DFT (r2SCAN) gives cubic Sr₃ZnN (Pm3̄m) a cell volume per atom of 28.7 Å³ per atom. DFT (r2SCAN) gives cubic Nb₇Pt (F4₁32) a cell volume per atom of 17.8 Å³ per atom. r2SCAN+rVV10 gives tetragonal La₂Bi (I4/mmm) a cell volume per atom of 33.9 Å³ per atom. DFT (r2SCAN) predicts that hexagonal Li₃P (P6/mmm) has a cell volume per atom of 19.8 Å³ per atom. Measurements on Li3P (P63/mmc) find a volume of 14.63 Å³/atom (167 K, diffraction).